Computed values

compound  space group  case  theory  remark  result  measured
C6H2B2Cl2O4  No. 2  external pressure of 2 GPa  r2SCAN+D3(BJ)  -  volume 11.3 A^3/atom  C6H2B2Cl2O4 (P-1) at ambient pressure: volume 13.04 Å³/atom (100 K, diffraction)
Y2Ti6N  No. 164  external pressure of 4.5 GPa  r2SCAN  -  unit-cell parameter a 6.279 Å; c 4.743 Å; ρ 4.912 g cm⁻³; avg. NN distance rNN 2.274 Å; minimum first-shell distance around Y 3.046 Å; longest Y bond length in the first coordination shell 3.143 Å  -
HfTiNb2Si4  Pmmm  -  PBEsol  -  calculated bandgap 0.00 eV  -
AlCoW2Nb4  No. 166  -  MACE-MPA-0 (machine-learned potential)  -  enthalpy of formation -0.04 eV atom⁻¹  -
LuBaTe2Cl  No. 123  -  DD-PBE0  -  calculated bandgap 1.55 eV  -
Sn2PbBaO6  No. 25  ε_biax = -3% in the (010) plane  SevenNet-l3i5 (machine-learned potential)  -  total energy per atom referenced to zero strain 23.96 meV per atom; mean biaxial stress (tension positive) -9.373 GPa  -
Ni4CoPtFe2  No. 123  -  PBEsol  -  density of states N(E) averaged over approximately EF ± 0.2 eV 0.831 states/eV per atom; spin polarization near the Fermi level -58.98 %; highest spin moment of any atom 2.895 Bohr magnetons; local orbital moment on the most magnetic species 0.066 Bohr magnetons; Hill shear modulus 106.4 GPa; isotropic Young's modulus in the Voigt–Reuss–Hill (VRH) scheme 275.9 GPa  -
GeSeTe  -  sheet, +1% biaxial strain in its plane  PBEsol+SOC  doubtful  E_vac − EF 5.20 eV  -